First-principles data

We ran PBE+D3(BJ) on SbVSe₄ (P6̄m2) (+2% biaxial strain in the (11-20) plane) and found that its strain normal to the (11-20) plane is -0.854 %.

When Ti₃HfCP₃ (R3m) is calculated with PET-OMat-S (machine-learned potential), the volume is 15 Å³/atom.

We ran PBE+U on Mg₃NiGe₂O₈ (P3̄m1) and found that its formation energy is -2.4 eV/atom.

When the magnesium cadmium zinc telluride MgCd₂Zn₂Te₅ (Imm2) (-1% biaxial strain in the (001) plane) is calculated with GGA-PBEsol, the calculated smallest direct gap is 1.061 eV.

We ran PBE+D3(BJ) on the tantalum niobium tungsten sulfide TaNbW₂S₈ (P1) (-3% biaxial strain in the (100) plane) (remark: doubtful: it relaxed to a cell whose proportions differ from the given one's by over 8%) and found that its density of states within about 0.4 eV of the Fermi level is 0.433 states/eV per atom, its energy relative to the unstrained cell is 28.37 meV/atom and its mean in-plane stress, positive in tension is -8.684 GPa.

When the lanthanum yttrium aluminum oxide LaYAl₂O₆ (I4̄2m) is calculated with GGA-PBE (remark: doubtful), the hole mass (harmonic mean over directions) is 1.114 m_e.

We ran PET-MAD-S 1.6+D3(BJ) (machine-learned potential) on the silver lanthanum niobium oxide AgLaNb₂O₇ (I4̄m2) (at 2.5 GPa) and found that its volume is 14 Å³/atom. When AgLaNb2O7 (I41/acd) at ambient pressure is measured, the volume is 14.63 Å³/atom (diffraction).

When intermetallic Li₂AgSn (F4̄3m) is calculated with r²SCAN+D3(BJ) (remark: doubtful: it includes the strain energy of another functional's geometry), the formation energy is -0.4 eV/atom.

We ran GGA-PBEsol on the bismuth lead tin oxide Bi₂PbSnO₆ (Pmm2) and found that its formation energy is -1.2 eV/atom.

We ran GGA-PBEsol on the cobalt thallium nitride Co₃TlN (Pm3̄m) (spins ferromagnetic) and found that its density of states within about 0.4 eV of the Fermi level is 0.863 states/eV per atom, its spin polarisation near the Fermi level is -40.95 % and its largest spin moment on one atom is 0.871 μB.

We ran PW91 on intermetallic Fe₂Ni (P3̄m1) and found that its formation energy is 0.0 eV/atom.

We ran GGA-PBE on intermetallic Zr₄Mo₅Mn₃ (P6₃/mmc) and found that its volume is 17 Å³/atom.